First-principles data

| Compound | Space group | Case | observed | Functional | Result |
|---|---|---|---|---|---|
| Fe5B2P | #140 | - | saturation moment per atom 1 μB (tetragonal Cr5B3 type, ceramic, 5 K, SQUID magnetometry) | r2SCAN meta-GGA | net magnetic moment μ 1.39 Bohr magnetons per atom |
| BaY2Te4 | Pnma | (001) surface | - | r2SCAN meta-GGA | surface energy γ 0.50 J m⁻² |
| MgLaSi2 | #141 | - | - | r2SCAN meta-GGA | atomic volume 21.7 Å3/atom |
| Zn4B6O13 | #217 | - | - | r2SCAN meta-GGA | ΔEf -2.29 eV per atom |
| ZrFeO4 | #2 | - | - | r²SCAN+U | ρ 5.21 g/cm^3; energy relative to competing phases 91 meV per atom |
| Hf2Mn2Ba4O11 | #131 | - | - | r2SCAN meta-GGA | G 88 GPa; Young's modulus E 219 GPa |
| AlFe2SbS5 | #4 | - | - | r²SCAN+rVV10 | net magnetic moment μ 0.00 Bohr magnetons per atom |
| Sr3Ba2O5 | #166 | - | - | r2SCAN meta-GGA | calculated VBM–CBM gap 2.93 eV |